DFT results

[PBE+D3(BJ)] Hf4 S3 Se1 Te4 (P3m1, no. 156), two-dimensional structure, layer count 1: formation energy from the elements = -1.09 eV per atom
[PET-OMat-S (machine-learned potential)] Fe2 S1 Se1 (P21/m, no. 11), two-dimensional structure, layer count 1 (remark: doubtful: it includes the strain energy of another functional's geometry): formation energy from the elements = -0.40 eV per atom
[DFT (LDA)] L12 PdAu3 (Pm-3m) (remark: doubtful: it includes the strain energy of another functional's geometry): formation energy from the elements = -0.07 eV per atom; vs observed: PdAu3 (alloy, Fm-3m): formation enthalpy = -32 kJ/mol, or -0.082 eV/atom (298 K, direct reaction calorimetry)
[MS2] In3 S8 Sb3 Se1 (Cm, no. 8) (remark: doubtful: it includes the strain energy of another functional's geometry): formation energy from the elements = -0.40 eV per atom